Calculated properties

[WC] Nb₃Ta₃PtAl (space group R3): computed band gap E_g = 0.00 eV
[DFT (r2SCAN)] LiRuSc₂ (space group Fm3̄m): computed band gap E_g = 0.00 eV
[AM05] In₂Al₃AsSb₄ (space group Imm2): computed band gap E_g = 0.26 eV
[LAK] Li₂SnWO₆ (space group P4/m), at 10 gigapascals: computed band gap E_g = 3.23 eV
[optB86b-vdW] SnGe₂Si₂ (space group Cm), (100)-plane biaxial strain: -3%: computed band gap E_g = 0.00 eV
[GW (G0W0@PBE)] cubic BAs, shear strain of +3.38% between the [110] and [001] directions: computed band gap E_g = 1.57 eV; vs lab value: unstrained BAs (zincblende, F-43m): band gap 1.82 eV
[DFT (r2SCAN)] WHf₃O₈ (space group P2/m), lattice parameters set to WRu₃O₈ values: computed band gap E_g = 0.00 eV
[DFT (r2SCAN)] Nb₂Ti₆Si₇Ge (space group Pmmm), shear strain of +2.25% between the [100] and [010] directions: computed band gap E_g = 0.00 eV
[DFT (PBEsol)] Sn₈STe₇ (space group Pmmm), -3% biaxial strain in (100), no Poisson relaxation: computed band gap E_g = 0.00 eV
[DFT (LDA)] CdTeMoO₆ (space group P4̄2₁m), (001)-plane biaxial strain: -4.5%: computed band gap E_g = 2.82 eV; vs lab value: unstrained CdTeMoO6 (tetragonal, P-421m): band gap 3.59 eV
[r2SCAN+rVV10] marcasite RuP₂: computed band gap E_g = 0.63 eV; vs lab value: optical gap 1.0 eV (298 K, approximate, sintered sample, diffuse reflectance)
[PBE0@PBE] cubic perovskite CsCdF3 (space group Pm-3m), +2% uniaxial strain along [110], other dimensions held: computed band gap E_g = 6.09 eV
[vdW-DF] ZrOS (space group P3m1): computed band gap E_g = 1.87 eV
[DFT (LDA)] Hf₃V₂CN₄ (space group R3̄m): computed band gap E_g = 0.00 eV
[HSE06@PBE] KInSe₂ (space group I4̄2d), (001)-plane biaxial strain: -1%: computed band gap E_g = 2.20 eV; vs lab value: KInSe2 (C2/c): band gap 2.71 eV (film, UV/visible spectroscopy)
[PBE0] sodalite-type MgO, -3% biaxial strain in (001), no Poisson relaxation: computed band gap E_g = 5.18 eV; vs lab value: unstrained MgO (rock-salt, Fm-3m): band gap 8.0 eV (approximate value)
[DFT (LDA)] AgBiGe₂P₄ (space group I4̄), (001)-plane biaxial strain: +2%: computed band gap E_g = 0.00 eV
[HSEsol] cubic perovskite YAlO₃: computed band gap E_g = 4.28 eV
[RPBE] TaNbO₅ (space group P2₁/m), uniaxial [010] strain of -3.6%: computed band gap E_g = 2.36 eV
[SCAN] Hf₃Nb₃C₄ (space group P3m1), at 16 gigapascals: computed band gap E_g = 0.00 eV
[HSE06@PBE] MgZn₂Te₃ (space group P3m1): computed band gap E_g = 2.27 eV
[r2SCAN+rVV10] WVAs₂Cl₂ (space group P6̄m2): computed band gap E_g = 0.00 eV
[DFT (r2SCAN)] EuPbS2 (space group R-3m), -4.5% biaxial strain in the (0001) plane: computed band gap E_g = 0.30 eV
[DFT (LDA)] W4S3Se5 (space group P3m1), +1% biaxial strain in the (0001) plane: computed band gap E_g = 0.67 eV